Computed values

Task: estimate the GGA-PBE result for LiCu3 [I4/mmm] (-0.5% biaxial strain in the (110) plane).
Answer: volume per atom 12 A^3/atom

Q: What does MACE-MPA-0 (machine-learned potential) give for NbTiO$_{4}$ (niobium titanium oxide) [No. 65]?
A: The volume per atom is 12 A^3/atom.

As measured, CuGaI4 (I-4) at ambient pressure has a volume of 35.91 Å³/atom (diffraction).
Q: What does PBE+D3(BJ) give for CuGaI4 [P2/m] (at 3 GPa)?
A: The volume per atom is 28 A^3/atom.

Task: estimate the GGA-PBE result for In$_{4}$GaSb$_{5}$ (indium gallium antimonide) [No. 160] ([11-20] axis strained uniaxially by +0.5%).
Answer: volume per atom 35 A^3/atom

Task: estimate the GGA-PBE result for InSc$_{4}$N$_{5}$ (indium scandium nitride) [No. 166].
Answer: volume per atom 12 A^3/atom

Experiment gives InAs (F-43m) a volume of 27.79 Å³/atom (diffraction).
Q: What does r²SCAN give for InAs (indium arsenide)?
A: The volume per atom is 28 A^3/atom.

Task: estimate the PET-OMat-S (machine-learned potential) result for CoPdNi$_{2}$Ge$_{4}$ (cobalt palladium nickel germanide) [No. 6].
Answer: volume per atom 14 A^3/atom

Task: estimate the GFN1-xTB (tight binding) result for BiSe$_{2}$ (bismuth selenide) [No. 205].
Answer: volume per atom 27 A^3/atom

Q: What does GGA-PBEsol give for WGeSi [No. 8]?
A: The volume per atom is 14 A^3/atom.

Task: estimate the GGA-PBEsol result for RuPtNi$_{2}$Ge$_{4}$ (ruthenium platinum nickel germanide) [No. 6] ((001) plane strained biaxially by -1.2%).
Answer: volume per atom 14 A^3/atom

Q: What does rev-vdW-DF2 give for K2CdF2I2 [P4/mmm]?
A: The volume per atom is 31 A^3/atom.

Q: What does GGA-PBEsol give for LuTaP$_{2}$Cl$_{2}$ [No. 166] (P = 6 GPa)?
A: The volume per atom is 18 A^3/atom.

Q: What does PET-OMAD-S (machine-learned potential) give for SiGe$_{5}$N$_{8}$ [No. 6]?
A: The volume per atom is 12 A^3/atom.

Q: What does PET-MAD-S 1.6 (machine-learned potential) give for WC-type TaAs ((0001) plane strained biaxially by -3%)?
A: The volume per atom is 17 A^3/atom.

Task: estimate the GGA-PBEsol result for Sn$_{2}$Ge$_{3}$Se$_{5}$ [No. 12] ((001) plane strained biaxially by -2%).
Answer: volume per atom 23 A^3/atom

Q: What does r²SCAN give for Zr$_{2}$Ti$_{3}$N$_{5}$ (zirconium titanium nitride) [No. 12] (P = 3 GPa)?
A: The volume per atom is 11 A^3/atom.